Formula & Symmetry & System & Method & Remark & Result & measured \\
\hline
Ni$_8$ZnSi$_2$ (nickel zinc silicide) & Immm, No. 71 & (110) face, without spin polarization & r2SCAN & - & surface energy γ 2.24 J/m2 & - \\
Si$_2$Te & P$\bar{1}$, No. 2 & - & r²SCAN+D4 & - & volume per atom 25.7 Å³ per atom & - \\
SbTe2F6 & P-1 & - & r²SCAN+rVV10 & - & volume per atom 18.5 Å³ per atom & volume = 19.62 Å³/atom (diffraction) \\
ordered ZnSe$_{0.875}$S$_{0.125}$ & F$\bar{4}$3m, No. 216 & - & HSE06 & - & magnetic moment per atom 0.00 μB/atom & - \\
W5Mo3 & P4/mmm & (104) surface & the study of adsorption in HSE06 (starting from r²SCAN's structures) & - & adsorption energy E$_{ads}$ of CO calculated with the HSE06 hybrid functional -2.172 eV & - \\
layered perovskite Sr2MoO4 & I4/mmm & - & r²SCAN+rVV10 & - & modulus of elasticity in shear 77 GPa; Young's modulus 198 GPa & - \\
Y$_2$Cu$_2$Cd intermetallic & P4/mbm, No. 127 & (001) face & r2SCAN & - & surface energy γ 1.24 J/m2 & - \\
Ti$_4$Cd$_2$O (titanium cadmium oxide) & C2/m, No. 12 & - & r2SCAN & - & volume per atom 16.1 Å³ per atom & - \\
Y$_6$BiO$_{12}$ (yttrium bismuth oxide) & R$\bar{3}$, No. 148 & - & r2SCAN & - & magnetic moment per atom 0.05 μB/atom & - \\
NaInTe$_2$ (sodium indium telluride) & Ibam, No. 72 & without spin polarization & r2SCAN & - & theoretical density 5.08 g/cm3; E$_{coh}$ per atom 2.75 eV atom⁻¹ & - \\
Ba$_2$Mg$_3$F$_{10}$ (barium magnesium fluoride) & C2/m, No. 12 & - & r²SCAN+rVV10 & - & ΔH$_f$ -4.04 eV atom⁻¹ & - \\
U2ScNi9 & R3m & - & r²SCAN, from the Fermi surface & - & mean intraband plasma frequency 1.05 eV & - \\
Y$_2$AlGe$_3$ (yttrium aluminum germanide) & Pnma, No. 62 & - & PBEsol & - & ΔH$_f$ -0.72 eV atom⁻¹ & - \\
Sm2Pd5Cu5 & Cmmm & - & r2SCAN & - & theoretical density 9.70 g/cm3; signed distance to the hull of all other phases (positive above) 50 meV/atom; density of states at the Fermi level 0.40 per eV per atom & - \\
PbGe$_4$O$_9$ & C2, No. 5 & - & r2SCAN & - & effective static dielectric constant seen by a point charge 14.1 & - \\
SmHfF7 & P21 & - & HSE06 & 4f levels left out & theoretical bandgap energy 9.18 eV & - \\
tetragonal Y$_2$Ge$_2$O$_7$ & - & - & the study of doping limits (r²SCAN, against HSE06's band edges) & - & p-type doping limit relative to the valence band maximum 1.94 eV; n-type Fermi-level pinning position below the conduction band edge 0.97 eV & - \\
Ca$_2$PO$_3$N(011) & Pnma, No. 62 & - & r²SCAN+rVV10 & - & surface energy γ 1.19 J/m2 & - \\
MgIn$_2$SnAs$_4$ (magnesium indium tin arsenide) & I$\bar{4}$2m, No. 121 & interstitial I atom & the study of a defect (r²SCAN+rVV10, against HSE06's band edges) & - & defect formation energy for a midgap Fermi level, minimized over the allowed atomic chemical potentials 3.18 eV; energy to form the interstitial from its elemental reservoir at a mid-gap Fermi level 2.04 eV & - \\
Pb$_3$TiO$_5$ (lead titanium oxide) & P2$_1$/m, No. 11 & neutral O vacancy & r2SCAN & - & change in net magnetic moment per vacancy 0.00 μB & - \\
Ba$_2$GeAs$_2$(22$\bar{1}$) & P2$_1$/c, No. 14 & - & r²SCAN+rVV10 & - & surface energy γ 0.62 J/m2 & - \\
KCuTe (potassium copper telluride) & P6$_3$/mmc, No. 194 & - & r²SCAN+rVV10 & - & theoretical density 4.56 g/cm3; signed distance to the hull of all other phases (positive above) 2 meV/atom; E$_{coh}$ per atom 3.21 eV atom⁻¹ & - \\
In$_2$Se$_2$S & I4$_1$md, No. 109 & carriers: electrons & HSE06 with spin-orbit coupling where it matters, at 300 K & - & n-type DOS effective mass m$_d$* at the HSE06 level 0.25 m_e & - \\
Sr$_4$Al$_6$O$_{12}$Te & I$\bar{4}$3m, No. 217 & - & QSGW with the vertex & - & quasiparticle band gap from QSGW including vertex corrections 5.56 eV; minimum direct band gap from QSGW with vertex corrections 5.58 eV & - \\